orthorhombic FeO₄Se (Cmcm) by HISS (remark: not the ground state; doubtful: it relaxed to a cell whose proportions differ from the given one's by over 8%) → volume 11.2 Å³ per atom
rhombohedral Ba₂Ni₃Pt (R-3m), +1% uniaxial strain along [0001] by PET-OMat-S (machine-learned potential) → volume 19.5 Å³ per atom
rock salt AsIn (Fm-3m), at 4 GPa by DFT (PBEsol) → volume 21.5 Å³ per atom [expt.: AsIn (F-43m) at ambient pressure: volume = 27.79 Å³/atom (diffraction)]
monoclinic AsGeSc₄Te₂ (P2/m) by DFT (PBEsol) → volume 22.2 Å³ per atom
fluorite-type Al₂Pt (Fm-3m) by r2SCAN meta-GGA → volume 17.1 Å³ per atom [expt.: volume = 17.20 Å³/atom (diffraction)]
tetragonal Mo₅Ta₂V (I4/mmm) by PET-MAD-S 1.6 (machine-learned potential) → volume 15.9 Å³ per atom
cubic AlCo₈Fe₄Si₃ (Pm-3m), -3% biaxial strain in the (001) plane by PET-OMat-S (machine-learned potential) → volume 11.0 Å³ per atom
MnRu2Ga (R-3m), -0.75% biaxial strain in the (10-10) plane by HSE06 hybrid DFT → volume 13.2 Å³ per atom
trigonal AuBiPb (P3m1) by DFT (PBEsol) → volume 28.1 Å³ per atom
monoclinic C₄Hf₂TaW (C2/m) by PET-OMat-S (machine-learned potential) → volume 11.6 Å³ per atom
trigonal CGe₆Si₅ (P3m1) by r2SCAN meta-GGA → volume 19.9 Å³ per atom
monoclinic C₂₀H₁₂F₂N₄O₄ (Cc) by rVV10 → volume 9.8 Å³ per atom
V6NiGa (Pm-3) by SevenNet-0 (machine-learned potential) → volume 13.4 Å³ per atom
orthorhombic Br₂NaO₄Sb₃ (Amm2) by r2SCAN meta-GGA → volume 18.2 Å³ per atom
monoclinic InSn₂Te₄ (P2/m) by HSE06 hybrid DFT → volume 32.6 Å³ per atom
tetragonal Cu₃La₂Sn₆ (I4mm) by r2SCAN meta-GGA → volume 24.0 Å³ per atom
orthorhombic CsF₁₀Fe₂Sc (Pmma) by PBE+U → volume 14.4 Å³ per atom
orthorhombic Ag₃Rh₅ (Pmm2) by DFT (PBEsol) → volume 14.6 Å³ per atom
gamma-GeMg₂O₄ by MACE-MPA-0+D3(BJ) (machine-learned potential) → volume 10.3 Å³ per atom [expt.: volume = 10.01 Å³/atom (diffraction)]
rhombohedral Al₅As₄P (R-3m) by r2SCAN meta-GGA → volume 17.7 Å³ per atom
Ag3NbSeTe3 (Ima2), Cm order with 42% unlike pairs by HSE06 hybrid DFT → volume 33.2 Å³ per atom
cubic AgHfZn₂ (Fm-3m) by PET-OMat-S (machine-learned potential) → volume 16.8 Å³ per atom
rhombohedral C₄F₆ (R-3m), +3% biaxial strain in the (0001) plane by HSE06+D3 (remark: doubtful: two programs disagree under rVV10) → volume 14.8 Å³ per atom
rhombohedral B₃In₂P₂Sb₃ (R3m) by r2SCAN meta-GGA → volume 21.4 Å³ per atom